Simulation summary

1. hafnium molybdenum carbide (Hf3MoC4) in Pmmm, No. 47: GGA-PBEsol (remark: without LO-TO splitting) highest-frequency Γ mode without LO–TO splitting 685 cm⁻¹
2. MgLaAgSi2 in I-4m2: MACE-MPA-0 (machine-learned potential) (remark: without LO-TO splitting) highest-frequency Γ mode without LO–TO splitting 409 cm⁻¹
3. Bi2Ag2S3Se in C2, No. 5: GGA-PBEsol (remark: without LO-TO splitting) highest-frequency Γ mode without LO–TO splitting 262 cm⁻¹
4. CdAg2TiS4 in I-4, on the lattice of MgAg2TiS4: GGA-PBEsol (remark: without LO-TO splitting) highest-frequency Γ mode without LO–TO splitting 410 cm⁻¹
5. Pd-Cu-Sn compound Pd3CuSn2 in P4/mmm, No. 123: MACE-MPA-0 (machine-learned potential) (remark: without LO-TO splitting) highest-frequency Γ mode without LO–TO splitting 160 cm⁻¹
6. GaAlB2N4 in R3m, at 6 GPa: GGA-PBEsol (remark: without LO-TO splitting) highest-frequency Γ mode without LO–TO splitting 1169 cm⁻¹
7. Ca-Mg-Pd compound Ca2Mg3Pd2 in C2/m, No. 12, +2% biaxial strain in the (001) plane: PET-OMat-S (machine-learned potential) (remark: without LO-TO splitting) highest-frequency Γ mode without LO–TO splitting 271 cm⁻¹
8. Zn3Cd2S2Se3 in R3m, No. 160, +2% biaxial strain in the (11-20) plane: r²SCAN (remark: without LO-TO splitting) highest-frequency Γ mode without LO–TO splitting 312 cm⁻¹
9. copper tin chloride (Cu2SnCl6) in R3, No. 146, +1.5% biaxial strain in the (0001) plane: HSE06+D3(BJ) (remark: without LO-TO splitting) highest-frequency Γ mode without LO–TO splitting 304 cm⁻¹
10. beryllium zinc telluride (BeZn3Te4) in P-4m2, No. 115, +2.4% biaxial strain in the (100) plane, other dimensions held: GGA-PBEsol (remark: without LO-TO splitting) highest-frequency Γ mode without LO–TO splitting 439 cm⁻¹
11. NbPt3S8 in P-3m1: DFT-LDA (remark: doubtful: it relaxed to a cell whose proportions differ from the given one's by over 8%; without LO-TO splitting) highest-frequency Γ mode without LO–TO splitting 352 cm⁻¹
12. magnesium cadmium selenide (MgCdSe2) in P4/mmm, No. 123: HSE (remark: without LO-TO splitting) highest-frequency Γ mode without LO–TO splitting 172 cm⁻¹
13. Pt5SiAs in P4/mmm, No. 123, on the lattice of Ni5SiAs: r²SCAN (remark: without LO-TO splitting) highest-frequency Γ mode without LO–TO splitting 451 cm⁻¹
14. Pd-Pt-Al compound Pd2PtAl3 in P4/mmm, No. 123: HSE (remark: without LO-TO splitting) highest-frequency Γ mode without LO–TO splitting 321 cm⁻¹
15. cinnabar-type HgSe, +3% biaxial strain in the (11-20) plane, other dimensions held: rVV10 (remark: without LO-TO splitting) highest-frequency Γ mode without LO–TO splitting 202 cm⁻¹; vs experimental value: unstrained HgSe (F-43m): highest zone-centre phonon = 133 cm⁻¹ (90 K, Raman scattering)
16. tantalum sulfide (TaS) in P6_3/mmc, No. 194: GGA-PBEsol (remark: without LO-TO splitting) highest-frequency Γ mode without LO–TO splitting 395 cm⁻¹